First-principles data

When Fe1 Ni1 O5 V1 (C2/c) is calculated with r2SCAN+U, the density is 4.25 g/cm³ and the energy above competing phases is 42 meV/atom. We ran r2SCAN+rVV10 on B2 Cr1 O6 Sr2 (C2/m) and found that its volume is 11.5 Å³ per atom. When tungsten trifluoride (Pm-3m) is calculated with HSE06, the net magnetic moment is 0.00 μB per atom. When Ni2 O6 Sb1 Sc1 (R3) is calculated with r2SCANh, the band gap by r2SCANh is 4.08 eV and the excess of the least direct gap over the band gap by r2SCANh is 0.04 eV. We ran r2SCAN on Cu1 Li5 O3 (Cccm) and found that its calculated band gap is 2.33 eV. We ran r2SCAN on KNbSe2 (P63/mmc) and found that its net magnetic moment is 0.00 μB per atom. When In2 Ni1 Pd3 Y2 (P-4m2) is calculated with r2SCAN, the net magnetic moment is 0.00 μB per atom. We ran PBE on ZnBeS2 (I-42d) and found that its density is 3.37 g/cm³ and its cohesive energy is 3.67 eV/atom. When H1 N1 Zr1 (Cmce) is calculated with r2SCAN, the formation energy is -1.21 eV per atom. When Cu1 F6 Ga1 (P321) is calculated with PBE, the formation energy is -1.92 eV per atom. When Ca2 N2 Ni1 (I4/mmm) is calculated with r2SCAN+rVV10, the formation energy is -0.89 eV per atom. In the lab, FeCl2(H2O)2 (C2/m) shows a density of 2.358 g/cm³. We ran r2SCAN+U+rVV10 on FeCl2·2H2O (Immm) and found that its density is 2.54 g/cm³ and its energy above competing phases is 19 meV/atom. When vanadium ditelluride (R3m) is calculated with r2SCAN, the formation energy is -0.41 eV per atom. When B2 Ni9 Si4 (I-42m) is calculated with r2SCAN, the formation energy is -0.46 eV per atom. We ran DD-r2SCANH with spin-orbit coupling on Mg1 O6 Pb2 Te1 (Fm-3m) and found that its calculated band gap is 4.48 eV. When BaMg4GeAs2 (P63/mmc) is calculated with r2SCAN+rVV10, the net magnetic moment is 0.00 μB per atom. We ran r2SCAN on Co1 Ge1 Zn1 (Imm2) and found that its net magnetic moment is 0.00 μB per atom. We ran r2SCAN on Cs1 Cu1 F4 (I4/mcm) and found that its volume is 19.6 Å³ per atom. When K2PdI6 (I4/mmm) is calculated with r2SCAN+rVV10, the energy above competing phases is 27 meV/atom. We ran a test of r2SCAN+U's magnetic order (no splitting calculated) on F8 Fe2 Mn3 O2 (P42/mnm) and found that its mean altermagnetic splitting in HSE06 is 0.000 eV. When Na2 Pt1 S2 (Immm) is calculated with r2SCAN, the net magnetic moment is 0.00 μB per atom. When La1 O8 V2 Y1 (I-4m2) (start: r²SCAN) is calculated with GW (G0W0@r2SCAN), the calculated band gap is 5.14 eV. When Ga2 Li1 Na1 Te4 (Amm2) is calculated with HSEsol, the calculated band gap is 0.48 eV. We ran r2SCAN on Ir3TeBr7 (P3m1) and found that its volume is 28.3 Å³ per atom. In experiments on Bi2 O1 S2 (P4/nmm), the band gap is 0.99 eV (tetragonal layered, CeOBiS2 type, powder, diffuse reflectance). When Bi2 O1 S2 (P4/nmm) is calculated with r2SCAN+rVV10, the calculated band gap is 1.08 eV. When Au1 K1 S1 (Cmcm) is calculated with rev-vdW-DF2, the net magnetic moment is 0.00 μB per atom. We ran r2SCAN+rVV10 on ZrNI (P21/c) and found that its formation energy is -1.67 eV per atom. We ran r2SCAN on LaAg2 (Imma) and found that its shear modulus is 15 GPa and its Young's modulus is 41 GPa. We ran r2SCAN+U+rVV10 on NaMnF4 (P21/c) and found that its calculated least direct gap is 2.18 eV. When vanadium antimonate (I41md) is calculated with r2SCAN+U, the volume is 11.0 Å³ per atom. When Be1 Co2 Si1 (Fm-3m) is calculated with r2SCAN, the density is 6.88 g/cm³ and the states at Fermi level is 0.32 per eV per atom. When Be3 Cu1 S4 (P-4m2) is calculated with r2SCANh, the formation energy is -0.96 eV per atom.